First-principles data

According to PBE, orthorhombic Al₄SbAs₃ (space group Pmm2) has a calculated band gap Eg of 0.84 eV.
At the PBE level, orthorhombic Zn₃SSeTe (space group Imm2) shows a calculated density of 4.968 g cm⁻³, a mean nearest-neighbour distance of 2.472 Å, an a-axis length of 4.103 Å, a b-axis length of 4.104 Å, a unit-cell parameter c of 17.26 Å and a mean bond length between the Zn site and its 4 nearest neighbours of 2.509 Å.
According to MEAM (force field), trigonal MnFe₂Ni₉ (space group P3̄m1) (+1.5% [112̄0] uniaxial strain) has a V/N of 11.3 Å^3/atom.
At the PBEsol level, orthorhombic SrPbTi₂O₆ (space group Pmm2) (remark: without LO-TO splitting) shows a highest Γ-point phonon frequency of 718 cm-1.
According to PET-OMAD-S (machine-learned potential), tetragonal Ba₂ZrTiO₆ (space group P4mm) (relaxed from the Cm phase) has a relative energy vs. the P4mm polymorph of 0.00 meV/atom.
According to PBEsol, rhombohedral AlBNAs (space group R3m) ((101̄0) biaxial strain, ε = -1.5%) has a strain energy per atom of 6.663 meV/atom and an average in-plane normal stress (+ tensile, − compressive) of -5.782 GPa.
At the PET-OMat-S+D3(BJ) (machine-learned potential) level, rhombohedral Sb₂Se₂Te (space group R3m) ((0001) biaxial strain, ε = +1%) shows a V/N of 28.3 Å^3/atom. In the lab, unstrained Sb2Se2Te (R3m) shows a volume of 28.79 Å³/atom (diffraction).
At the PBE level, YTe (space group P63/mmc) shows a V/N of 29.7 Å^3/atom. Experimentally, YTe (Fm-3m) has a volume of 28.30 Å³/atom (diffraction).
According to r2SCAN, GaAl3O6 (space group R3) (+4.5% shear strain between [1-100] and [11-20]) has a calculated band gap Eg of 5.24 eV. When GaAl3O6 (alloy, R-3c) is measured, the band gap is 7.88 eV (film, XPS energy-loss onset).
According to LDA, NiGe (space group F-43m) has an E_form of 0.30 eV atom⁻¹.
According to LDA, cubic KScTi₂O₆ (space group Fm3̄m) has a calculated Eg^dir of 1.190 eV.
At the PBEsol level, tetragonal WSi₂ shows an E_form of -0.44 eV atom⁻¹. Experimentally, it has a formation enthalpy of -91.8 kJ/mol.
According to PBE, a 2D slab of WS₂ (biaxially strained in plane by +1.2%) has a calculated band gap Eg of 1.76 eV.
At the PBE level, perovskite SrVO₃ shows a DOS within ~0.2 eV of EF of 0.313 states/eV per atom and a highest spin magnetic moment among all atomic sites of 0.000 μB.
At the LDA level, rhombohedral ScIn₂GaO₆ (space group R3) shows a VRH shear modulus G of 74.04 GPa, a Hill-averaged Young's modulus of 197.2 GPa, an elastic tensor component C11 of 327.1 GPa, an elastic tensor component C12 of 175.8 GPa and an elastic tensor component C13 of 131.2 GPa.
At the PBEsol level, cubic Ni (space group Im3̄m) shows a V/N of 10.5 Å^3/atom. Experiment gives Ni (Fm-3m) a volume of 10.94 Å³/atom (293 K, diffraction).